Na2LiCrO3 (P42/mnm)
functional: PBE+U
lattice constant a: 9.124 Å
lattice constant c: 4.466 Å

ordered Ba0.5Ca0.5Si2 (P2/m)
functional: DFT-PBE
lattice constant a: 5.209 Å
lattice constant b: 4.003 Å
lattice constant c: 6.873 Å
density: 3.358 g/cm³
mean distance to the nearest neighbour: 2.654 Å
β of the conventional cell: 91.06 °

SrIn2SbP (P63mc), +1% uniaxial strain along [0001]
functional: DFT-PBE
lattice constant a: 4.376 Å
lattice constant c: 18.80 Å
density: 5.006 g/cm³
mean distance to the nearest neighbour: 2.868 Å
shortest distance from Sb to its first shell of neighbours: 2.847 Å
longest distance from Sb to its first shell of neighbours: 2.847 Å

Ti3Al5 (Pmmm), +1% biaxial strain in the (010) plane
functional: DFT-PBEsol
lattice constant a: 3.921 Å
lattice constant b: 3.967 Å
lattice constant c: 8.136 Å
density: 3.655 g/cm³
mean distance to the nearest neighbour: 2.760 Å
shortest distance from Al to its first shell of neighbours: 2.738 Å

HfGeSi2O8 (I-4m2)
functional: DFT-PBEsol
lattice constant a: 6.393 Å
lattice constant c: 5.996 Å
density: 5.898 g/cm³
mean distance to the nearest neighbour: 1.707 Å
shortest distance from Hf to its first shell of neighbours: 2.053 Å
longest distance from Hf to its first shell of neighbours: 2.257 Å

TaIrO4 (P21/c)
functional: DFT-r2SCAN
lattice constant a: 4.993 Å
lattice constant b: 4.960 Å
lattice constant c: 4.971 Å
density: 11.79 g/cm³
mean distance to the nearest neighbour: 2.011 Å
β of the conventional cell: 90.33 °

PtPdSi2 (Pmn21), -0.8% (001) biaxial strain
functional: DFT (LDA)
lattice constant a: 3.499 Å
lattice constant b: 5.497 Å
lattice constant c: 6.005 Å
density: 10.28 g/cm³
mean distance to the nearest neighbour: 2.410 Å
shortest distance from Pt to its first shell of neighbours: 2.417 Å

neodymium cuprate (Nd2CuO4) (I4/mmm)
functional: DFT-PBEsol
lattice constant a: 3.892 Å
lattice constant c: 11.75 Å
density: 7.765 g/cm³
mean distance to the nearest neighbour: 2.146 Å
shortest distance from Nd to its first shell of neighbours: 2.297 Å
longest distance from Nd to its first shell of neighbours: 2.595 Å
measured: a = 3.944, c = 12.169 Å (tetragonal T' structure, single crystal, neutron diffraction), density = 7.3 g/cm³ (tetragonal)

Ru3Co (Imm2)
functional: DFT-PBEsol
lattice constant a: 2.662 Å
lattice constant b: 8.316 Å
lattice constant c: 4.546 Å
density: 11.95 g/cm³
mean distance to the nearest neighbour: 2.561 Å
shortest distance from Co to its first shell of neighbours: 2.558 Å

ordered TiSnS2.5Se1.5 (Pm), uniaxially strained by -0.8% along [100]
functional: r2SCAN+D3(BJ)
lattice constant a: 6.309 Å
lattice constant b: 3.588 Å
lattice constant c: 11.89 Å
density: 4.506 g/cm³
mean distance to the nearest neighbour: 2.501 Å
shortest distance from Sn to its first shell of neighbours: 2.540 Å

ReMoO6 (Cmmm)
functional: DFT-PBE
lattice constant a: 7.393 Å
lattice constant b: 12.82 Å
lattice constant c: 7.589 Å
density: 5.237 g/cm³
mean distance to the nearest neighbour: 1.886 Å

Pd3Nb2Se8 (Pbam)
functional: DFT-PBEsol
lattice constant a: 10.75 Å
lattice constant b: 15.05 Å
lattice constant c: 3.546 Å
density: 6.579 g/cm³
mean distance to the nearest neighbour: 2.467 Å
shortest distance from Pd to its first shell of neighbours: 2.423 Å